DFT results

Calculations on hexagonal Bi₂Ge₂Te₅ (space group P3̄m1) with r2SCAN+D4 yield an E_form of -0.15 eV/atom. Measurements on it find a formation enthalpy of -210 kJ/mol, or -0.2418 eV/atom (powder, 298 K, EMF of concentration cells).